{"formula": "monoclinic CaZrP2O8", "sg": "C2/m, #12", "xc": "HSE06 hybrid DFT", "cell volume per atom [Å3/atom]": 13.3}
{"formula": "rhombohedral Zr4VN5", "sg": "R-3m, #166", "xc": "PET-OMAD-S (machine-learned potential)", "cell volume per atom [Å3/atom]": 11.1}
{"formula": "GeP", "sg": "Cmc21", "measured": "GeP (C2/m): volume 20.75 Å³/atom (90 K, diffraction)", "xc": "rev-vdW-DF2", "cell volume per atom [Å3/atom]": 21.9}
{"formula": "tetragonal Au3Cu4Si", "sg": "P4/mmm, #123", "case": "under 9 GPa", "xc": "PET-OMAD-S (machine-learned potential)", "cell volume per atom [Å3/atom]": 13.0}
{"formula": "UCu2Si2", "sg": "I4/mmm", "measured": "volume 15.75 Å³/atom (diffraction)", "xc": "HSE06 hybrid DFT", "cell volume per atom [Å3/atom]": 16.2}
{"formula": "Sn3Mn3Se2Te4", "sg": "P3m1", "xc": "SevenNet-0 (machine-learned potential)", "remark": "doubtful: it relaxed to a cell whose proportions differ from the given one's by over 8%", "cell volume per atom [Å3/atom]": 35.7}
{"formula": "WC", "sg": "Fm-3m", "measured": "WC (P-6m2): volume 10.38 Å³/atom (300 K, diffraction)", "xc": "GGA-PBEsol", "cell volume per atom [Å3/atom]": 10.3}
{"formula": "2H-tantalum disulfide", "case": "+1% (0001) biaxial strain", "measured": "unstrained TaS2 (P63/mmc): volume 19.18 Å³/atom (diffraction)", "xc": "r²SCAN+D3(BJ)-ATM", "cell volume per atom [Å3/atom]": 19.8}
{"formula": "orthorhombic Hf4CO", "sg": "Pmmm, #47", "xc": "MACE-MPA-0 (machine-learned potential)", "cell volume per atom [Å3/atom]": 15.8}
{"formula": "hexagonal Cd4ZnGaN2", "sg": "P-6m2, #187", "xc": "HSE06 hybrid DFT", "cell volume per atom [Å3/atom]": 17.5}
{"formula": "orthorhombic Al4NP2As", "sg": "Pmm2, #25", "xc": "mBEEF", "cell volume per atom [Å3/atom]": 17.8}
{"formula": "rhombohedral Tl3AsSe3 (thallium arsenic selenide)", "sg": "R3m, #160", "case": "+0.75% [1-100] uniaxial strain", "measured": "unstrained Tl3AsSe3 (R3m): volume 28.50 Å³/atom (diffraction)", "xc": "TPSS", "cell volume per atom [Å3/atom]": 29.6}
{"formula": "monoclinic Au3AgSn3", "sg": "Cm, #8", "case": "+0.5% (100) biaxial strain", "xc": "SevenNet-l3i5 (machine-learned potential)", "cell volume per atom [Å3/atom]": 23.1}
{"formula": "tetragonal Ti4O5", "sg": "I4/m, #87", "case": "-1% (001) biaxial strain", "xc": "GGA-PBEsol", "cell volume per atom [Å3/atom]": 9.7}
{"formula": "orthorhombic SnCl3Br", "sg": "Pmn2_1, #31", "xc": "HSE06+D3", "remark": "doubtful: two programs disagree under rev-vdW-DF2", "cell volume per atom [Å3/atom]": 36.9}
{"formula": "rhombohedral In4Al3P4Sb3", "sg": "R3m, #160", "xc": "r2SCAN meta-GGA", "cell volume per atom [Å3/atom]": 27.2}
{"formula": "trigonal Rb2Li4UO6", "sg": "P-3m1, #164", "xc": "GGA-PBEsol", "cell volume per atom [Å3/atom]": 13.8}
{"formula": "Fe5Sn", "sg": "P4/mmm", "xc": "GGA-PBEsol", "cell volume per atom [Å3/atom]": 12.3}
{"formula": "MgHg5SeTe5", "sg": "P3m1", "xc": "MS1", "cell volume per atom [Å3/atom]": 33.4}
{"formula": "monoclinic Ti3N2O", "sg": "C2/m, #12", "xc": "r2SCAN meta-GGA", "cell volume per atom [Å3/atom]": 9.6}
{"formula": "trigonal HfTa2SiC4", "sg": "P3m1, #156", "xc": "HSE06 hybrid DFT", "cell volume per atom [Å3/atom]": 13.5}
{"formula": "hexagonal Co2Ga2S5", "sg": "P6_3/mmc, #194", "xc": "r²SCAN+rVV10", "cell volume per atom [Å3/atom]": 17.5}
{"formula": "triclinic Ag2HgGeSe2Te2", "sg": "P1, #1", "xc": "GGA-PBEsol", "cell volume per atom [Å3/atom]": 28.3}
{"formula": "monoclinic Na4GaCl5", "sg": "C2/m, #12", "xc": "SevenNet-l3i5 (machine-learned potential)", "cell volume per atom [Å3/atom]": 24.2}
{"formula": "In2Br3I3", "sg": "P-6", "case": "at 3 GPa", "xc": "SCAN+rVV10", "cell volume per atom [Å3/atom]": 31.7}
{"formula": "orthorhombic MnFeCo2Pb2", "sg": "Pmc2_1, #26", "xc": "MACE-MPA-0 (machine-learned potential)", "cell volume per atom [Å3/atom]": 16.2}
{"formula": "orthorhombic Y3Co", "sg": "Cmcm, #63", "case": "under 6 GPa", "xc": "PET-MAD-S 1.6 (machine-learned potential)", "cell volume per atom [Å3/atom]": 23.5}
{"formula": "monoclinic MgHg3TeSe3", "sg": "Cm, #8", "xc": "PET-OMat-S+D3(BJ) (machine-learned potential)", "cell volume per atom [Å3/atom]": 30.0}
{"formula": "tetragonal SbSO", "sg": "I4/mmm, #139", "xc": "GGA-PBEsol", "cell volume per atom [Å3/atom]": 17.0}
{"formula": "rhombohedral CsBrF2", "sg": "R-3m, #166", "xc": "GGA-PBEsol", "cell volume per atom [Å3/atom]": 30.7}
{"formula": "AgScSeS", "sg": "R3m", "xc": "GGA-PBEsol", "cell volume per atom [Å3/atom]": 19.7}
{"formula": "NbV7C8", "sg": "P3m1", "xc": "DFT-LDA", "cell volume per atom [Å3/atom]": 9.7}